At the r²SCAN+rVV10 level, Zn₂AuSbO₆ (space group Pmna, #53) shows a V/N of 12.2 Å³/atom.

According to r2SCAN, In4WO5 (space group P21) has a V/N of 16.1 Å³/atom.

At the r2SCAN level, Mg2Zn2SiN4 (space group Pca21) shows a V/N of 11.8 Å³/atom.

According to r2SCAN, CuIn2GeO6 (space group C2/c) has a V/N of 12.4 Å³/atom.

According to r2SCAN, iron germanide (space group P4/mmm, #123) has a V/N of 12.7 Å³/atom. In the lab, FeGe (P213) shows a volume of 12.89 Å³/atom (diffraction).

According to r2SCAN, the Sc-Ru-Au compound ScRu₃Au (space group P2₁/c, #14) has a V/N of 15.7 Å³/atom.

According to r²SCAN+rVV10, SnGeSiS₆ (space group P2₁/c, #14) has a V/N of 23.4 Å³/atom.

At the r²SCAN+rVV10 level, ordered KCrTe₁.₇₅Se₀.₂₅ (space group R3m, #160) shows a V/N of 28.3 Å³/atom.